* Cu₂GaAlS₄ in I4̄: HSE06 calculated E_gap 2.63 eV
* Hf₃ZrCN₃ in P3m1: HSE06 calculated E_gap 0.00 eV
* BaAgSn3 in I4mm: PBEsol+U calculated E_gap 0.00 eV
* InGa₂Al₂N₅ in R3m: TM calculated E_gap 0.84 eV
* BeHgS₂ in Cm: r2SCAN calculated E_gap 1.49 eV
* CaZnBi in I4/mmm: HSE12+SOC calculated E_gap 0.00 eV
* Au₂Tl₂I₃Br₅ in P1, +3% equibiaxial strain in (001), other strain components zero: LDA calculated E_gap 0.37 eV
* Ag₅Si in P6̄2m: HISS+SOC calculated E_gap 0.00 eV
* Sc₂TiZn₆ in P6/mmm: WC calculated E_gap 0.00 eV
* CuPS₃ in P4₂/mnm, at 2 GPa: HSE06 calculated E_gap 2.27 eV [measured: CuPS3 (P42/mnm) at ambient pressure: band gap 2.2 eV (298 K, UV-vis diffuse reflectance)]
* MgPb₂S₃ in P3m1: CAM-B3LYP calculated E_gap 4.01 eV
* Pd₂Al in I4/mmm: PBEsol calculated E_gap 0.00 eV